Simulation summary

According to DFT-r2SCAN, SrAg6F8 (R-3, rhombohedral) (uniaxial strain ∥ [1-100]: +1.5%) has a volume of 15.6 Å³/atom.
At the DFT-r2SCAN level, Ca2ScS3 (P-3m1) (remark: without LO-TO splitting) shows a highest-frequency Γ mode without LO–TO splitting of 321 cm^-1.
At the DFT-HSE06 level, Cu2GeSe2Te (Imm2, orthorhombic) (remark: doubtful) shows a computed band gap of 0.57 eV.
According to DFT-r2SCAN, rhombohedral perovskite potassium niobate (+1% equibiaxial strain in (10-10), other strain components zero) has an energy relative to the unstrained structure of 1.919 meV/atom and an average in-plane stress (σ_xx + σ_yy)/2 (tensile > 0) of 2.727 GPa.
According to DFT-r2SCAN, BaSr2NiO4 (C2/c, monoclinic) (pressure: 7.5 GPa) has a volume of 15.3 Å³/atom.
According to MS-PBEl, LuCo2Ge2 (Fmmm) has a density of electronic states g(E) within roughly 0.4 eV on either side of the Fermi level of 0.493 states/eV per atom.
At the DFT (LDA) level, K2TeBr4 (I4/mmm, tetragonal) shows a Debye temperature from elastic constants of 153.4 K.
According to DFT-r2SCAN, Sr2HfS4 (Pbam, orthorhombic) (uniaxial strain ∥ [010]: -1%) (remark: without LO-TO splitting) has a highest-frequency Γ mode without LO–TO splitting of 338 cm^-1.
At the DFT-PBEsol level, TiCo2ZnGe2 (P-3m1, trigonal) shows a minimum optical phonon frequency ω_min at the Γ point (imaginary modes negative) of 145.0 cm^-1, a phonon contribution to the basal-plane electrical resistivity at 300 K of 41.44 μΩ·cm, a phonon-limited resistivity along the c axis at 300 K of 37.12 μΩ·cm, an electron-phonon coupling constant λ of 0.387 and a mean free path of electrons at 300 K of 4.015 nm.
At the DFT-PBEsol level, Na2BaSnBr6 (R3, rhombohedral) (remark: doubtful: two programs disagree under PBEsol) shows an electron effective mass of 1.40 m_0.
Experimentally, BaMoO4 (I41/a) has a Debye temperature of 295 K (calorimetric, relaxation calorimetry at very low temperatures). According to DFT-PBEsol, BaMoO4 (barium molybdate) (Cmcm, orthorhombic) has a Debye temperature from elastic constants of 225.4 K.
According to HISS+SOC, TlCdRhCl6 (P312, trigonal) has a computed direct gap E_g,dir of 4.016 eV, a harmonic average of the effective mass of holes over crystal directions of 3.343 m_0, an isotropic shear modulus μ (Hill approximation) of 8.29 GPa, a VRH Young's modulus of 22.02 GPa, an elastic constant C11 of 44.09 GPa and an elastic constant C12 of 23.44 GPa.
At the HISS level, D022 TaNi3 (I4/mmm, tetragonal) shows a minimum optical phonon frequency ω_min at the Γ point (imaginary modes negative) of 167.5 cm^-1.
Experiment gives Hf0.5Ti0.5O2 (orthorhombic, Pbcn) an optical gap of 3.42 eV (film, as deposited, indirect allowed transition, XPS Hf:Ti 0.48:0.52, optical absorption). At the optB88-vdW level, ordered Hf0.5Ti0.5O2 (Pmn2_1, orthorhombic) shows a computed band gap of 2.50 eV.
According to TPSS, CuSiAsS (R3m, rhombohedral) has a computed direct gap E_g,dir of 0.463 eV.
At the r2SCAN+D3(BJ)-ATM level, Rb2NbSeBr3F2 (Fmm2) (remark: doubtful: it includes the strain energy of another functional's geometry) shows a ΔE_f of -2.13 eV/atom.
At the DFT-PBEsol level, Ba2Sb2S5 (P21/c) shows a ΔE_f of -1.16 eV/atom.
According to WC, SrLa2SnO6 (R-3) (-3% uniaxial strain along [11-20]) has an energy relative to the unstrained structure of 6.561 meV/atom and a uniaxial normal stress (compression negative) of -4.346 GPa.
At the DFT-HSE06 level, ordered Mg0.75Zn0.25Te (P-43m, cubic) (remark: doubtful: it includes the strain energy of another functional's geometry) shows a mixing enthalpy with respect to F-43m ZnTe and F-43m MgTe of 8.468 meV/atom.
At the DFT-HSE06 level, Ti2V3Mn (R-3m, rhombohedral) shows a minimum optical phonon frequency ω_min at the Γ point (imaginary modes negative) of 176.9 cm^-1.
According to PBEsol+D3(BJ), RbNaS (P4/nmm, tetragonal) (+1% strain along [001], no Poisson relaxation) has an energy relative to the unstrained structure of 0.169 meV/atom and a uniaxial normal stress (compression negative) of 0.450 GPa.
At the DFT-PBEsol level, Ba2GeO4 (barium orthogermanate) (I4/mmm, tetragonal) (using the Ba2SnO4 cell parameters) shows a computed band gap of 1.98 eV.
At the PET-MAD-S 1.6 (machine-learned potential) level, ZrAuZn4 (P6/mmm, hexagonal) shows a minimum optical phonon frequency ω_min at the Γ point (imaginary modes negative) of 66.19 cm^-1.
At the WC level, CaLaPdAu (Amm2) shows a density of electronic states g(E) within roughly 0.2 eV on either side of the Fermi level of 0.665 states/eV per atom and a Fermi velocity averaged over the Fermi surface of 4.268 10⁵ m/s.
At the r2SCAN+rVV10 level, LiFeTi2O6 (R3, rhombohedral) (remark: not the ground state) shows an electron effective mass of 3.36 m_0.
At the DFT-PBEsol level, TaV5W2 (I4/mmm, tetragonal) shows a volume of 14.2 Å³/atom.
According to DFT-PBEsol, CsRbLi2S2 (P4mm, tetragonal) has a Debye temperature from elastic constants of 239.3 K.
According to mBEEF, Be2Ge2P3Bi (C2, monoclinic) has a volume of 19.4 Å³/atom.
At the DFT-PBEsol level, Ag5AuZn4 (C2) shows a computed band gap of 0.00 eV.
At the rVV10 level, ScInS3 (P2_1/m, monoclinic) shows a volume of 25.0 Å³/atom.
At the r2SCAN+rVV10 level, Zr3S3Se2Te (P3m1, trigonal) shows a volume of 25.0 Å³/atom.
At the r2SCAN0 level, K3AuC4N4 (R3c, rhombohedral) shows a volume of 20.1 Å³/atom.